{"compound": "LaPo", "space_group": "Fm-3m", "method": "r2SCAN+SOC", "density of electronic states g(E) within roughly 0.2 eV on either side of the Fermi level [states/eV per atom]": 0.762, "Fermi-surface average of vF [10⁵ m/s]": 6.019}
{"compound": "TiNb2AlC2", "space_group": "P63/mmc", "method": "MACE-MPA-0 (machine-learned potential)", "volume per atom [Å^3/atom]": 13}
{"compound": "Fe7Ti2", "space_group": "Fmmm", "method": "r2SCAN meta-GGA", "remark": "doubtful", "lowest Γ-point phonon frequency excluding acoustic modes (imaginary reported as negative) [cm-1]": 84.03}
{"compound": "Hf2TiWAlN5", "space_group": "Imm2", "system": "+2% [010] uniaxial strain", "method": "r2SCAN meta-GGA", "lattice parameter along the a axis [Å]": 3.024, "b [Å]": 4.449, "c-axis length [Å]": 15.44, "calculated density [g cm⁻³]": 10.96, "mean nearest-neighbor separation [Å]": 2.114, "shortest Hf–neighbor distance in the first coordination shell [Å]": 2.141}
{"compound": "Al6N5Sb", "space_group": "R3", "method": "r2SCAN meta-GGA", "hole effective mass (harmonic mean over directions) [m0]": 0.782, "Hill shear modulus [GPa]": 80.43, "isotropic Young's modulus in the Voigt–Reuss–Hill (VRH) scheme [GPa]": 204.8, "second-order elastic constant C11 [GPa]": 264.8, "second-order elastic constant C12 [GPa]": 101.3}
{"compound": "PbY6Ge3Si4", "space_group": "P1", "method": "GGA-PBEsol", "density of electronic states g(E) within roughly 0.4 eV on either side of the Fermi level [states/eV per atom]": 0.435}
{"compound": "MnTe2", "space_group": "Cmce", "system": "-1.6% (001) biaxial strain", "method": "PBEsol+DMFT", "calculated band gap [eV]": 0.0}
{"compound": "TiHfSi", "space_group": "P4/nmm", "method": "PBEsol+DMFT", "maximum long-time d-shell magnetic moment in the paramagnetic phase [Bohr magnetons]": 0.182, "instantaneous d-shell moment (maximum over sites) [Bohr magnetons]": 1.633, "effective mass enhancement": 1.129}
{"compound": "GaSe", "space_group": "F-43m", "method": "HSE06 hybrid DFT", "remark": "doubtful: it includes the strain energy of another functional's geometry", "energy relative to the I4/mmm phase [meV atom⁻¹]": 236.7}
{"compound": "Ni4MnY2P3", "space_group": "P-4m2", "method": "HSE06 hybrid DFT", "calculated band gap [eV]": 0.0}
{"compound": "IrNb4Ti5", "space_group": "P4/mmm", "method": "GGA-PBEsol", "remark": "without LO-TO splitting", "highest-frequency Γ mode without LO–TO splitting [cm-1]": 292}
{"compound": "Lu3CuSiSe7", "space_group": "P63", "method": "PBE0", "calculated minimum direct energy gap [eV]": 3.297}
{"compound": "AlSc5Te4", "space_group": "I4/m", "system": "0.5 GPa", "method": "r2SCAN meta-GGA", "volume per atom [Å^3/atom]": 25}
{"compound": "CoCu5Pd3", "space_group": "Imm2", "system": "at 10 GPa", "method": "GGA-PBEsol", "maximum first-shell bond length around palladium [Å]": 2.645, "(V − V0)/V0 [%]": -4.787}
{"compound": "SnPbO3", "space_group": "Pnma", "system": "6 GPa", "method": "r2SCAN meta-GGA", "volume per atom [Å^3/atom]": 13, "expt.": "SnPbO3 (Fd-3m) at ambient pressure: volume 15.39 Å³/atom (diffraction)"}
{"compound": "Bi2Ba3O7", "space_group": "I4/mmm", "system": "+2% (001) biaxial strain", "method": "GGA-PBEsol", "density of electronic states g(E) within roughly 0.4 eV on either side of the Fermi level [states/eV per atom]": 0.150, "strain energy per atom [meV atom⁻¹]": 7.783, "mean biaxial stress (tension positive) [GPa]": 3.598}
{"compound": "C14H10N4O4", "space_group": "P-1", "method": "rVV10", "conduction-band effective mass [m0]": 3.98}
{"compound": "Mo4Ti5", "space_group": "P-3m1", "system": "+2.4% (10-10) biaxial strain", "method": "LDA+SOC", "calculated band gap [eV]": 0.0}
{"compound": "CaRhPdGe2", "space_group": "I-4m2", "method": "r2SCAN meta-GGA", "second-order elastic constant C33 [GPa]": 161.2, "second-order elastic constant C44 [GPa]": 50.75, "polycrystalline Poisson's ratio ν (Hill average)": 0.320, "longitudinal sound speed in the polycrystalline material [km/s]": 4.730, "isotropic aggregate VS [km/s]": 2.432, "θD from elastic constants [K]": 308.4}
{"compound": "InNi2Pd", "space_group": "P4/mmm", "method": "PBEsol+SOC", "net magnetic moment μ [μB per atom]": 0.1}
{"compound": "PdTa3", "space_group": "Cmmm", "system": "12 GPa", "method": "r2SCAN meta-GGA", "lattice parameter along the a axis [Å]": 3.399, "b [Å]": 4.362, "c-axis length [Å]": 8.750, "calculated density [g cm⁻³]": 16.62, "mean nearest-neighbor separation [Å]": 2.719, "shortest Ta–neighbor distance in the first coordination shell [Å]": 2.703}
{"compound": "AlGa2P3", "space_group": "Cm", "system": "ordered Cm structure with 50% unlike-atom pairs", "method": "PBE0@PBE", "calculated minimum direct energy gap [eV]": 2.914}
{"compound": "ZnCdLa2P2O2", "space_group": "P-4m2", "method": "MACE-MPA-0 (machine-learned potential)", "lowest Γ-point phonon frequency excluding acoustic modes (imaginary reported as negative) [cm-1]": 57.28}
{"compound": "CuLi7", "space_group": "Cmmm", "system": "applied [010]–[100] shear of +4.5%", "method": "GGA-PBEsol", "mean nearest-neighbor separation [Å]": 2.700, "shortest Li–neighbor distance in the first coordination shell [Å]": 2.597, "maximum first-shell bond length around lithium [Å]": 3.371}
{"compound": "cinnabar-type HgO", "system": "-0.75% (10-10) biaxial strain", "method": "r2SCAN+D3(BJ)", "remark": "doubtful", "hole effective mass (harmonic mean over directions) [m0]": 1.497}
{"compound": "PbMg4S3Se2", "space_group": "Imm2", "system": "on the lattice of PbCd4S3Se2", "method": "DFT-LDA", "calculated band gap [eV]": 1.6}
{"compound": "GaCo2Ge", "space_group": "Fm-3m", "method": "BEEF-vdW", "bulk elastic modulus [GPa]": 159}
{"compound": "3C-SiC", "space_group": "F-43m", "system": "+2% (111) biaxial strain", "method": "AM05", "volume per atom [Å^3/atom]": 11, "expt.": "unstrained SiC (F-43m): volume 10.35 Å³/atom (diffraction)"}
{"compound": "CuAg", "space_group": "P4/mmm", "system": "uniaxial ε_[100] = +2%, ε⊥ = 0", "method": "GGA-PBEsol", "calculated band gap [eV]": 0.0}
{"compound": "Y3Te2S2", "space_group": "C2/m", "method": "r2SCAN meta-GGA", "formation energy per atom [eV/atom]": -2.0}
{"compound": "Ba5Ga6", "space_group": "P-6m2", "system": "on the lattice of Ba5Al6", "method": "HSE06 hybrid DFT", "calculated band gap [eV]": 0.0}
{"compound": "Al4Zn3La2Mg", "space_group": "P-4m2", "method": "PET-OMAD-S (machine-learned potential)", "lowest Γ-point phonon frequency excluding acoustic modes (imaginary reported as negative) [cm-1]": 69.97}